Calculated properties

Task: estimate the r²SCAN+rVV10 result for SrSnSe₂ (P2₁/c).
Answer: volume per atom 29 Å³/atom

Task: estimate the r²SCAN+rVV10 result for TiSb₂O₆(OH)₂ (C2/m).
Answer: G-modulus 61 GPa and elastic modulus (E) 153 GPa

Q: What does HSE06 with spin-orbit coupling give for Cu2In2Se3S (C2)?
A: The minimum direct gap minus fundamental gap from HSE06 with spin-orbit coupling is 0.00 eV and the HSE06 energy gap without minus with spin-orbit interaction is 0.06 eV.

Q: What does r²SCAN+rVV10 give for the (103) surface of Zn4Sb2Te3 (I41/amd)?
A: The work function φ is 5.0 eV.

Task: estimate the DFT-r2SCAN result for Ba₈Sr₈Ca₇GdTaMo₇O₄₈ (P1).
Answer: crystal density 5.56 g/cc, E_hull (compound itself excluded from the hull) 13 meV per atom and E_coh per atom 5.90 eV atom⁻¹

Q: What does r²SCAN+rVV10 give for a (001) slab of Hg₃Ga₂Sn₆I₁₄Br₂Cl₈ (P-1)?
A: The ionisation potential from a semi-local functional is 7.62 eV and the E_vac − E_CBM (semilocal DFT) is 5.57 eV.

Q: What does DFT-r2SCAN give for a (110) slab of YMg₄Cu (Cmmm)?
A: The work function φ is 3.5 eV.

Q: What does r²SCAN+rVV10 give for ZrAs2O5 (P-1)?
A: The bulk modulus B0 is 54 GPa.

Q: What does r²SCAN+rVV10 give for MgNiAl₆V₆O₂₄(AsO₄)₂ (R3)?
A: The crystal density is 3.60 g/cc, the E_hull (compound itself excluded from the hull) is 145 meV per atom and the E_coh per atom is 5.68 eV atom⁻¹.

Task: estimate the DD-r²SCANH with spin-orbit coupling result for Sr₃CuSbTe₂ (P6₃/mmc).
Answer: calculated VBM–CBM gap 1.1 eV

Task: estimate the DFT-r2SCAN result for BaAg₂HfS₄ (I222).
Answer: crystal density 5.42 g/cc and E_coh per atom 4.57 eV atom⁻¹

Task: estimate the DFT-r2SCAN result for ThGeTe (I4/mmm).
Answer: G-modulus 46 GPa and elastic modulus (E) 115 GPa

Q: What does DFT-r2SCAN give for Zr₃Al (I4/mmm)?
A: The average vacancy-set energy is 2.03 eV.

Task: estimate the DFT-r2SCAN result for Cu₃Sb (I-43d).
Answer: calculated VBM–CBM gap 0.0 eV

Task: estimate the the study of doping limits (r²SCAN+rVV10, against HSE06's band edges) result for LuInSe₂ (R-3m).
Answer: p-type pinning energy relative to the VBM -0.69 eV and n-type doping limit below the CBM 0.95 eV

Task: estimate the r²SCAN+rVV10 result for In2Ga4S9 (P-4n2).
Answer: formation energy per atom -0.7 eV atom⁻¹

Task: estimate the DFT-r2SCAN result for a (100) slab of Zn₃V₂O₈ (P2₁/c).
Answer: surface energy σ 0.6 J/m²

Q: What does DFT-r2SCAN give for a (01-11) slab of PdRhTe₂ (P-3m1)?
A: The work function φ is 4.8 eV.

Task: estimate the DFT-r2SCAN result for IrAl (P2₁3).
Answer: formation energy per atom -0.9 eV atom⁻¹
In the lab, IrAl (Pm-3m) shows a formation enthalpy of -185 kJ/mol (give or take 0.018, by direct synthesis calorimetry).

Task: estimate the DFT-r2SCAN result for a (11-21) slab of CoNi₂CuGa₆ (P3m1) (without spin polarization).
Answer: surface energy σ 1.5 J/m²

Task: estimate the r²SCAN+rVV10 result for Ba₂WO₃F₄ (Cc).
Answer: G-modulus 32 GPa and elastic modulus (E) 84 GPa

Q: What does r²SCANh give for Rb₅Sc₅In₈O₂₁ (P1)?
A: The net magnetization is 0.0 μ_B/atom.

Task: estimate the r²SCAN+rVV10 result for ordered K₀.₅Na₀.₅GaTe₂ (C2/c).
Answer: bulk modulus B0 19 GPa

Q: What does r²SCAN+U give for Ge₂MoO₆ (P4₂/mnm)?
A: The formation energy per atom is -1.9 eV atom⁻¹.

Task: estimate the r²SCAN+rVV10 result for CsZn₄Ga₅Te₃Se₉ (P1).
Answer: net magnetization 0.0 μ_B/atom

Q: What does r²SCANh give for Li₇BiS₂ (C2/m)?
A: The volume per atom is 17 Å³/atom.

Task: estimate the DFT-r2SCAN result for VZn (P4/nmm).
Answer: max. atomic moment 1.06 μB, μ_0M_s 0.00 T, magnitude of the spin polarisation P at the Fermi energy 0.00 % and energy of the lowest non-ferromagnetic order relative to the ferromagnetic state -25 meV per magnetic atom

Task: estimate the DFT-r2SCAN result for ScGa₂AlO₆ (Pna2₁).
Answer: crystal density 4.87 g/cc and E_coh per atom 5.84 eV atom⁻¹

Task: estimate the HSEsol result for Rb13NaMgGe16 (P21/c).
Answer: calculated VBM–CBM gap 2.0 eV

Q: What does DFT-r2SCAN give for Ni₉Pd₂B₁₀ (C2/m)?
A: The bulk modulus B0 is 261 GPa.

Task: estimate the DFT-r2SCAN result for AlTaO₄ (I4₁/a).
Answer: net magnetization 0.0 μ_B/atom

Q: What does r²SCAN+rVV10 give for a (0001) slab of Gd₂YO₃BrF₂ (P-3m1)?
A: The surface energy σ is 0.1 J/m².